{"formula": "Sc3Al2N5", "sg": "R-3m, No. 166", "case": "+3% (0001) biaxial strain, out-of-plane dimension fixed", "xc": "GW (G₀W₀@r2SCAN)", "calculated band-gap energy [eV]": 1.71}
{"formula": "PNO", "sg": "Cc", "xc": "GW (G₀W₀@r2SCAN)", "calculated band-gap energy [eV]": 7.75}
{"formula": "Sr2HgO2Cl2", "sg": "C2/m, No. 12", "xc": "r2SCAN", "calculated band-gap energy [eV]": 3.94}
{"formula": "HfGe", "sg": "Fm-3m, No. 225", "measured": "HfGe (Pnma): band gap = 0 eV (metallic, no gap)", "xc": "MGGAC", "calculated band-gap energy [eV]": 0.00}
{"formula": "Zr2AgIn", "sg": "P4/mmm", "xc": "LDA", "calculated band-gap energy [eV]": 0.00}
{"formula": "Ni3Cu2", "sg": "R-3m, No. 166", "case": "P = 8 GPa", "xc": "HISS", "calculated band-gap energy [eV]": 0.00}
{"formula": "1T-TaSe2", "sg": "P-3m1", "measured": "TaSe2 (P63/mmc): band gap = 0 eV (a metal, no gap)", "xc": "HSEsol", "calculated band-gap energy [eV]": 0.00}
{"formula": "LuGe2TaO8", "sg": "I-4, No. 82", "xc": "HSE06", "calculated band-gap energy [eV]": 5.11}
{"formula": "PbF3", "sg": "Fm-3m, No. 225", "case": "with the lattice vectors of SnF3", "xc": "SCAN+rVV10", "calculated band-gap energy [eV]": 1.76}
{"formula": "Tl2HgSiSe4", "sg": "I-42m, No. 121", "case": "shear strain of +2.4% between the [110] and [001] directions", "xc": "MS2", "calculated band-gap energy [eV]": 0.98}
{"formula": "Cs2AuCl", "sg": "R3m, No. 160", "xc": "PBEsol", "calculated band-gap energy [eV]": 2.79}
{"formula": "Ca4NPTe", "sg": "Cmcm, No. 63", "xc": "DD-r2SCANH", "calculated band-gap energy [eV]": 1.85}
{"formula": "Cs2CaMgAs2", "sg": "P-4m2, No. 115", "xc": "r2SCAN+rVV10", "calculated band-gap energy [eV]": 1.64}
{"formula": "BeZn3S4", "sg": "P-43m, No. 215", "xc": "PBEsol", "calculated band-gap energy [eV]": 2.77}
{"formula": "CaCu4In", "sg": "F-43m, No. 216", "case": "-0.75% [001] uniaxial strain", "xc": "LDA (VWN)", "calculated band-gap energy [eV]": 0.00}
{"formula": "Ta3VW4", "sg": "P4/mmm", "xc": "HSE06", "calculated band-gap energy [eV]": 0.00}